Simulation summary

crystal  symmetry  case  method  remark  result  lab value
rhombohedral GeSi7  R3m, no. 160  biaxially strained by +1.6% in the (0001) plane  revTPSS  -  hole mass (harmonic mean over directions) 0.218 m_e  -
fcc strontium  -  -  SevenNet-l3i5 (machine-learned potential)  -  volume 54.8 Å³/atom  volume 56.32 Å³/atom (diffraction)
orthorhombic Sb2WO6  Aea2, no. 41  biaxially strained by +1% in the (010) plane  PET-OMat-S (machine-learned potential)  doubtful: it relaxed to a cell whose proportions differ from the given one's by over 8%  energy relative to the unstrained cell 1.455 meV/atom; mean in-plane stress, positive in tension 1.515 GPa  -
LaSrAlTiO6  F-43m  -  SevenNet-0 (machine-learned potential)  -  longitudinal speed of sound in a polycrystal 7.388 km/s; transverse speed of sound in a polycrystal 4.172 km/s; elastic Debye temperature 609.5 K  -
Na6SiWO8  P2  -0.5% biaxial strain in the (100) plane  r²SCAN  doubtful  hole mass (harmonic mean over directions) 3.200 m_e  -
tetragonal gold tungsten sulfide (Au2WS4)  P-42m, no. 111  -1.5% axial strain in the [110] direction  PET-OMat-S+D3(BJ) (machine-learned potential)  -  energy relative to the unstrained cell 0.688 meV/atom; uniaxial stress, positive in tension -0.547 GPa  -
trigonal B2NP  P3m1, no. 156  -  LDA  doubtful: it includes the strain energy of another functional's geometry  formation energy -0.25 eV/atom  -
monoclinic PdPtGeSi  P2_1/m, no. 11  biaxially strained by +1% in the (001) plane  PET-OMat-S (machine-learned potential)  -  volume 16.2 Å³/atom  -
monoclinic gallium aluminum sulfide (Ga3AlS6)  Cm, no. 8  -  GGA-PBE  -  calculated band gap 1.13 eV  -
tetragonal HZO  P-4m2, no. 115  at p = 3 GPa  GGA-PBE  -  calculated smallest direct gap 4.356 eV  -
orthorhombic Fe2CoNi9 intermetallic  Cmmm, no. 65  -  GGA-PBEsol  -  density 9.171 g/cm³; mean distance to the nearest neighbour 2.454 Å; lattice constant a 4.931 Å; lattice constant b 14.76 Å; lattice constant c 3.477 Å; mean distance from the Co site to its 12 nearest neighbours 2.456 Å  -
tetragonal barium strontium hafnium oxide (BaSrHf2O6)  P4/mmm, no. 123  -  rSCAN  doubtful  hole mass (harmonic mean over directions) 1.250 m_e  -
Ru2Ni  Cmme  on the lattice of Fe2Ni  GGA-PBEsol  -  mean distance to the nearest neighbour 2.334 Å; mean distance from the Ru site to its first shell of neighbours 2.544 Å  -
cubic strontium hexaboride  Pm-3m, no. 221  -  MACE-MPA-0 (machine-learned potential)  -  shear modulus (Hill average) 90.90 GPa; Young's modulus (Hill average) 229.3 GPa; elastic constant C11 364.3 GPa; elastic constant C12 57.72 GPa; elastic constant C44 63.16 GPa; Poisson's ratio (Hill average) 0.261  -
BN  P-6m2  -3% biaxial strain in the (0001) plane  LDA  -  energy relative to the unstrained cell 61.13 meV/atom; mean in-plane stress, positive in tension -40.21 GPa  -
HfZr3Ti2N6  Amm2  -  r²SCAN  -  lattice constant a 4.485 Å; lattice constant b 4.484 Å; lattice constant c 13.46 Å; density 7.757 g/cm³; mean distance to the nearest neighbour 2.187 Å; shortest distance from N to its first shell of neighbours 2.123 Å  -
orthorhombic silver antimonide (Ag3Sb)  Pmm2, no. 25  -  WC  -  density of states within about 0.2 eV of the Fermi level 0.291 states/eV per atom; mean Fermi velocity 9.335 10⁵ m/s  -
ScTaMn4  P-6m2  +1.6% biaxial strain in the (0001) plane  GGA-PBEsol  -  density of states within about 0.4 eV of the Fermi level 1.322 states/eV per atom; energy relative to the unstrained cell 6.730 meV/atom; mean in-plane stress, positive in tension 5.234 GPa  -
Sr2HfTiO6  P4/mmm  +3% biaxial strain in the (001) plane  GGA-PBE  -  volume 13.8 Å³/atom  -
Ge2CoZnS4  P4/mmm  -  GGA-PBEsol  doubtful  largest spin moment on one atom 0.879 μB  -
monoclinic indium scandium oxide (InScO3)  C2/m, no. 12  -  SevenNet-l3i5 (machine-learned potential)  -  lowest optical phonon at the zone centre (negative if imaginary) 47.92 cm⁻¹  -
Fe6Co5Ni  Cmmm  +2% biaxial strain in the (100) plane, other dimensions held  GGA-PBE  -  density of states within about 0.4 eV of the Fermi level 0.852 states/eV per atom; spin polarisation near the Fermi level -64.68 %; largest spin moment on one atom 2.823 μB; energy relative to the unstrained cell 10.53 meV/atom; mean in-plane stress, positive in tension 7.360 GPa  -
zinc-blende aluminum antimonide  -  -1.5% axial strain in the [001] direction  B3LYP  -  calculated band gap 2.33 eV  unstrained AlSb (F-43m): band gap 1.6 eV
MgAl2  Cmcm  -  r²SCAN  -  volume 17.8 Å³/atom  -
rhombohedral gallium phosphide  R-3m, no. 166  -  GGA-PBE  without LO-TO splitting  highest zone-center phonon frequency 445 cm-1  GaP (F-43m): highest zone-centre phonon 364.2 cm⁻¹ (far-infrared ellipsometry)
orthorhombic tantalum pentoxide  Pbam, no. 55  biaxially strained by +2.4% in the (010) plane  GGA-PBE  -  energy relative to the unstrained cell 3.345 meV/atom; mean in-plane stress, positive in tension 1.137 GPa  -
tetragonal hafnium zirconium nitride (HfZr4N5)  I4/m, no. 87  biaxially strained by +1.2% in the (100) plane  revPBE  -  volume 12.5 Å³/atom  -
trigonal Au3In4Sn2 intermetallic  P-3m1, no. 164  P-3m1 site ordering, fraction of unlike pairs = 67%  r²SCAN  -  density 9.797 g/cm³; mean distance to the nearest neighbour 2.860 Å; lattice constant a 4.660 Å; lattice constant c 11.60 Å  -
cubic germanium  Pm-3m, no. 221  at p = 10 GPa  GFN1-xTB (tight binding)  -  bulk modulus 143 GPa  Ge (Fd-3m) at ambient pressure: bulk modulus 77 GPa (experimental reference value)
trigonal hafnium titanium selenide (HfTi4Se10)  P-3m1, no. 164  -  PBE+D3(BJ)  -  volume 21.2 Å³/atom  -
trigonal GeSiCSn  P3m1, no. 156  -  GGA-PBEsol  -  density of states within about 0.2 eV of the Fermi level 0.225 states/eV per atom  -
GeSiN2O  Cm  +2% biaxial strain in the (001) plane, other dimensions held  CHGNet 0.3.0+D3(BJ) (machine-learned potential)  -  energy relative to the unstrained cell 5.416 meV/atom; mean in-plane stress, positive in tension 3.548 GPa  -